Calculated properties

MoSSe (space group P6_3mc, no. 186) by HSE06@PBE => calculated energy gap 1.1 eV; vs experimental value: MoSSe (P3m1): optical gap = 1.78 eV (film, 1 layer, 0 K, photoluminescence of the neutral exciton)
CsAuBr2Cl (space group Cm, no. 8), at a pressure of 1 GPa by HSE06@PBE (remark: doubtful: the step to a band edge, which was taken from another method's bands, may not hold here) => calculated energy gap 0.3 eV
Fe2CoPt (space group Pmmm, no. 47) by LDA => calculated energy gap 0.0 eV
CdHgS2 (space group R3m), +2.4% biaxial strain in the (0001) plane, other dimensions held by HSE06@PBE => calculated energy gap 0.9 eV
Hf2ZrSiO8 (space group Cmm2, no. 35) by GGA-PBE => calculated energy gap 2.6 eV
Ta2MoCo9 (space group R3m, no. 160) by revPBE => calculated energy gap 0.0 eV
Zn2SSe (space group P3m1), -1% biaxial strain in the (0001) plane by r²SCAN => calculated energy gap 2.1 eV
MoWS4 (space group P-6m2, no. 187) by GGA-PBE => calculated energy gap 0.8 eV; vs experimental value: MoWS4 (alloy, P63/mmc): band gap = 1.4 eV (photoluminescence at ambient conditions)
Ga3PAs2 (space group P6_3mc, no. 186) by HSE06@PBE => calculated energy gap 1.5 eV
WHfTe4 (space group P3m1, no. 156) by r²SCAN => calculated energy gap 0.0 eV
Y2ScGaN4 (space group P2/m, no. 10) by r²SCAN => calculated energy gap 0.9 eV
SrLa (space group P-6m2, no. 187) by GGA-PBEsol => calculated energy gap 0.0 eV
Y2PTe2Se (space group P-3m1, no. 164), same cell size and shape as Y2PTe2S by r²SCAN => calculated energy gap 0.0 eV
TaWNi6 (space group P-6m2, no. 187), biaxial ε∥ = -2.4%, (0001) plane by GGA-PBEsol => calculated energy gap 0.0 eV
HfTiN2 (space group P4/mmm, no. 123), same cell size and shape as HfZrN2 by RPBE+SOC => calculated energy gap 0.0 eV
Li2NbVO6 (space group R3), on the lattice of Li2NbBiO6 by GGA-PBEsol => calculated energy gap 2.9 eV